formula	symmetry	system	experiment	functional	remark	result
CdLi6Cl8	Fm-3m, no. 225	-	-	HSE06@PBE	-	theoretical band gap 5.51 eV
ZnSiN2	P3m1	-	-	CHGNet 0.3.0 (machine-learned potential)	-	elastic constant C44 49.60 GPa; Poisson's ratio (Hill average) 0.356; longitudinal speed of sound in a polycrystal 6.807 km/s; transverse speed of sound in a polycrystal 3.221 km/s; elastic Debye temperature 488.2 K
CdPbSeTe	P3m1	-	-	PBEsol	-	energy of formation -0.30 eV per atom
Al3PAs2	I-4m2, no. 119	+0.75% uniaxial deformation along [100]	-	LDA	-	volume 21.7 Å³ per atom
AlTaO4	P-4m2	-	AlTaO4 (C2/m): volume = 11.73 Å³/atom (diffraction)	PBEsol	-	volume 9.8 Å³ per atom
Pt2Cu3	P-3m1	-	-	AM05	doubtful	density of states within about 0.2 eV of the Fermi level 0.715 states/eV per atom
Cu3Au-type InPt3	-	-	a = 3.988 Å (diffraction), density = 18.33 g/cm³ (yixunite, given as specific gravity)	PBEsol	-	lattice constant a 3.992 Å; density 18.27 g/cm³; mean distance to the nearest neighbour 2.823 Å; shortest distance from In to its first shell of neighbours 2.823 Å; longest distance from In to its first shell of neighbours 2.823 Å
Al7InN8	Cm, no. 8	in the GaAl7N8 lattice	-	PBEsol	-	mean electron mass 0.33 electron masses
Ni7Co2Fe3	Pmm2, no. 25	biaxially strained by +3.6% in the (001) plane, cell otherwise fixed	-	MACE-MPA-0 (machine-learned potential)	-	energy relative to the unstrained cell 34.73 meV/atom; mean in-plane stress, positive in tension 12.74 GPa
Ni4CoSi10	I4/mmm, no. 139	-3% uniaxial deformation along [100]	-	PBEsol	-	lattice constant c 27.40 Å; density 4.990 g/cm³; mean distance to the nearest neighbour 2.301 Å; shortest distance from Si to its first shell of neighbours 2.283 Å; longest distance from Si to its first shell of neighbours 2.794 Å; mean transverse strain 1.088 %
Pd3Pt3Fe2	P4mm, no. 99	under biaxial strain of +0.8% in the (001) plane	-	PBEsol	-	volume 14.2 Å³ per atom
WZrC2	P-6m2, no. 187	-	-	revPBE	-	theoretical band gap 0.00 eV
Si5GeN8	Pm, no. 6	under biaxial strain of -1.6% in the (100) plane	-	PBEsol	-	volume 10.6 Å³ per atom
NbOCl3	P-421m	+2.4% uniaxial strain along [100]	-	HSE06@PBE	-	theoretical band gap 4.52 eV
TaVC2	I41/amd, no. 141	-	-	PET-OMat-S (machine-learned potential)	-	energy of formation -0.52 eV per atom
TiIrCoRuSi8	Pmm2, no. 25	-	-	r²SCAN	-	density of states within about 0.4 eV of the Fermi level 0.229 states/eV per atom